Calculated properties

Q: What does optB88-vdW give for galena (PbS) (Fm-3m) (+1% uniaxial strain along [110], other dimensions held) (remark: without LO-TO splitting)?
A: The highest optical phonon frequency at Γ is 37 cm^-1.
In the lab, unstrained PbS (Fm-3m) shows a highest zone-centre phonon of 65 cm⁻¹ (at 300 K).